DFT results

- GaInNAs (Pmn2$_1$): DFT (r2SCAN) N(E) within ~0.2 eV of E$_F$ 0.015 states/eV per atom
- L12 Pt$_3$In: vdW-DF (remark: without LO-TO splitting) top zone-centre optical mode 161 cm⁻¹
- LaAuSi (P6$_3$/mmc): HSE12 N(E) within ~0.2 eV of E$_F$ 0.294 states/eV per atom
- Hf$_3$SSe$_5$ (P3m1): rVV10 m$_h$* (harmonic average over directions) 0.263 m₀, Voigt–Reuss–Hill shear modulus 23.58 GPa, VRH-averaged elastic modulus E 58.24 GPa, elastic stiffness coefficient c$_{11}$ 116.7 GPa, elastic stiffness coefficient c$_{12}$ 24.50 GPa
- Ta$_2$Se (P4/nmm): HSE12s+SOC computed E$_{gap}$ 0.00 eV [expt.: band gap 0 eV (a metal, no gap)]
- CaNiAu (Imma): DFT (PBEsol) bulk modulus K 103 GPa
- chalcopyrite-type ZnSiP$_2$, [110] axis strained uniaxially by -1%: DFT (PBEsol) atomic volume 18.6 Å³ per atom
- TiAu$_2$ (I4/mmm): SCAN+rVV10 magnetic moment per atom 0.12 Bohr magnetons per atom